DFT results

According to PET-OMat-S (machine-learned potential), Li2ZnSnTe4 [I-42m] has a minimum optical phonon frequency ω<sub>min</sub> at the Γ point (imaginary modes negative) of 48.07 cm⁻¹, a mean κ<sub>lat</sub> (T = 300 K) of 5.979 W m-1 K-1, a κ<sub>L</sub> (⊥ c, 300 K) of 7.111 W m-1 K-1, a phonon thermal conductivity along the c-axis at 300 K of 3.716 W m-1 K-1 and a lattice thermal conductivity (κ<sub>xx</sub> + κ<sub>yy</sub> + κ<sub>zz</sub>)/3 at 300 K with one isotope per element of 6.154 W m-1 K-1.
According to PET-OMat-S (machine-learned potential), AgCuZnGeSe<sub>4</sub> [I-4] has a minimum optical phonon frequency ω<sub>min</sub> at the Γ point (imaginary modes negative) of 43.42 cm⁻¹, a mean κ<sub>lat</sub> (T = 300 K) of 1.866 W m-1 K-1, a κ<sub>L</sub> (⊥ c, 300 K) of 1.901 W m-1 K-1, a phonon thermal conductivity along the c-axis at 300 K of 1.796 W m-1 K-1 and a lattice thermal conductivity (κ<sub>xx</sub> + κ<sub>yy</sub> + κ<sub>zz</sub>)/3 at 300 K with one isotope per element of 1.877 W m-1 K-1.
According to DFT-r2SCAN, Zn<sub>2</sub>Sn<sub>2</sub>GeO<sub>8</sub> [C2] (remark: doubtful: the cell and its end members may not have kept one structure) has a ΔE<sub>mix</sub> vs. C2/m Zn<sub>2</sub>Ge<sub>3</sub>O<sub>8</sub> and C2/m Zn<sub>2</sub>Sn<sub>3</sub>O<sub>8</sub> of 17.26 meV per atom.
At the CHGNet 0.3.0 (machine-learned potential) level, SrRhF<sub>6</sub> [R-3] shows an atomic volume of 16.4 Å3/atom.
According to N12-SX, FeSi [Pm-3m] (remark: doubtful) has a near-Fermi-level density of states (DOS, window half-width ≈ 0.2 eV) of 0.040 states/eV per atom.
At the PET-OMat-S (machine-learned potential) level, Ag2BeGeSe4 [I-42m] shows an atomic volume of 23.7 Å3/atom.
At the DFT-r2SCAN level, antiperovskite Sr<sub>3</sub>NSb [Pm-3m] (-2% (001) biaxial strain) shows a density of 4.878 g/cm³, an average distance from each atom to its closest neighbor of 2.771 angstrom, a shortest center-to-vertex distance in the Sb coordination polyhedron of 3.600 angstrom, a maximum distance from Sb to its first-shell neighbors of 3.651 angstrom and an ε<sub>zz</sub> (z normal to the (001) plane) of 0.795 %.
According to PET-OMat-S (machine-learned potential), Al2AsSb [P4/nmm] (remark: doubtful: the cell is unstable against strain in DFT) has a Voigt–Reuss–Hill shear modulus of 9.56 GPa, an isotropic Young's modulus in the Voigt–Reuss–Hill (VRH) scheme of 26.35 GPa, a single-crystal elastic constant C11 of 49.13 GPa, a single-crystal elastic constant C12 of 26.00 GPa, a single-crystal elastic constant C13 of 45.65 GPa and a single-crystal elastic constant C33 of 60.53 GPa.
According to DFT-PBEsol, NbLuS3O [C2] has an electron band mass of 0.89 mₑ.
At the DFT-PBEsol level, Ag3AsO4 [P-43n] (+3% biaxial strain in the (001) plane, other dimensions held) shows a near-Fermi-level density of states (DOS, window half-width ≈ 0.4 eV) of 0.267 states/eV per atom, an energy relative to the unstrained structure of 12.53 meV per atom and a ⟨σ<sub>∥</sub>⟩ (tension positive) of 4.215 GPa.
At the DFT-HSE06 level, γ-Ge<sub>3</sub>N<sub>4</sub> (at 5 GPa) shows a computed energy band gap of 3.52 eV.
At the DFT-r2SCAN level, Hf<sub>2</sub>N [I4<sub>1</sub>/amd] shows an ab-plane electron-phonon resistivity at 300 K of 52.85 μΩ-cm, a c-axis electron-phonon resistivity at 300 K of 40.65 μΩ-cm, an electron-phonon coupling strength λ of 0.561 and an electron MFP at 300 K of 4.082 nm.
At the DFT-r2SCAN level, CaLiAs [I4/mmm] shows a near-Fermi-level density of states (DOS, window half-width ≈ 0.2 eV) of 0.092 states/eV per atom.
At the DFT-HSE06 level, WCu<sub>2</sub> [I4/mmm] (constrained to the TaCu<sub>2</sub> lattice) shows a computed energy band gap of 0.00 eV.
According to DFT-r2SCAN, MgCd<sub>2</sub>HgS<sub>4</sub> [I-42m] (-0.5% (001) biaxial strain) has an energy relative to the unstrained structure of 0.183 meV per atom and a ⟨σ<sub>∥</sub>⟩ (tension positive) of -0.238 GPa.
At the SOGGA level, SrTa<sub>2</sub>O<sub>6</sub> [P4/mmm] (remark: without LO-TO splitting) shows a highest phonon wavenumber at q = 0 (without LO–TO splitting) of 902 cm⁻¹.
According to DFT-r2SCAN, Sc<sub>2</sub>Ga<sub>3</sub>AlN<sub>6</sub> [Cmmm] has an atomic volume of 10.0 Å3/atom.
According to optB88-vdW, Sr2LaTaO6 [C2/m] has a directionally averaged hole effective mass (harmonic mean) of 3.073 mₑ.
At the SevenNet-l3i5 (machine-learned potential) level, Au<sub>4</sub>Ag<sub>3</sub> [I4/mmm] (remark: without LO-TO splitting) shows a highest phonon wavenumber at q = 0 (without LO–TO splitting) of 147 cm⁻¹.
At the DFT (LDA) level, CuTiP<sub>2</sub> [P4/nmm] shows an atomic volume of 13.0 Å3/atom.
At the vdW-DF3-opt1 level, WTiC<sub>2</sub> [R-3m] shows an atomic volume of 10.1 Å3/atom.
According to DFT-r2SCAN, Al<sub>8</sub>P<sub>7</sub>As [F-43m] (remark: without LO-TO splitting) has a highest phonon wavenumber at q = 0 (without LO–TO splitting) of 434 cm⁻¹.
According to DFT-PBEsol, HfHgSe2 [P3m1] has a minimum optical phonon frequency ω<sub>min</sub> at the Γ point (imaginary modes negative) of 15.61 cm⁻¹.
At the DFT-PBEsol level, CdPbAs<sub>2</sub> [P-4m2] shows a near-Fermi-level density of states (DOS, window half-width ≈ 0.2 eV) of 0.158 states/eV per atom, an average electron speed at the Fermi level of 4.305 10⁵ m/s, a Voigt–Reuss–Hill shear modulus of 17.54 GPa, an isotropic Young's modulus in the Voigt–Reuss–Hill (VRH) scheme of 47.06 GPa, a single-crystal elastic constant C11 of 75.61 GPa and a single-crystal elastic constant C12 of 31.67 GPa.
When CsC2O2 (C2/m) is measured, a = 11.177, b = 7.045, c = 4.742 Å (295 K, X-ray powder diffraction, on the paper's own axes). According to DFT-r2SCAN, CsC<sub>2</sub>O<sub>2</sub> [C2/m] (uniaxially strained by -1.2% along [010]) has a lattice constant a of 11.12 angstrom, a b-axis lattice constant of 6.934 angstrom, a lattice parameter c of 4.887 angstrom, a density of 3.332 g/cm³, an average distance from each atom to its closest neighbor of 1.610 angstrom and a shortest center-to-vertex distance in the Cs coordination polyhedron of 3.048 angstrom.
According to rVV10, ZrWS<sub>2</sub>Te<sub>2</sub> [P3m1] (at 2 GPa) has an atomic volume of 23.4 Å3/atom.
According to SevenNet-0+D3(BJ) (machine-learned potential), GaBrI<sub>2</sub> [P-1] (at 4 GPa) has an atomic volume of 30.5 Å3/atom.
According to DFT-r2SCAN, Cd<sub>2</sub>Mg<sub>2</sub>S<sub>3</sub>Se [Pmm2] (at 2 GPa) has an atomic volume of 24.0 Å3/atom.
At the r²SCAN0 level, SrPbTeO6 [P312] (+3% shear strain between [0001] and [11-20]) shows a computed energy band gap of 4.39 eV.
At the WC level, Ba<sub>4</sub>Ag [Pm-3m] shows an atomic volume of 54.6 Å3/atom.
According to rVV10, Tl<sub>3</sub>Ga<sub>3</sub>SeS<sub>2</sub>Te<sub>3</sub> [P1] has a formation energy from the elements of -0.29 eV/atom.
According to DFT (LDA), CuHg<sub>2</sub>GaSe<sub>3</sub>S [Cm] has a formation energy from the elements of -0.36 eV/atom.